In the lab, BN (F-43m) shows a volume of 5.91 Å³/atom (diffraction). GGA-PBEsol gives hexagonal BN in P6_3/mmc a mean atomic volume of 5.3 A^3/atom. GGA-PBE gives MgZnO2 in R-3m (-1.2% uniaxial strain along [0001]) a conduction-band effective mass of 0.26 m_e.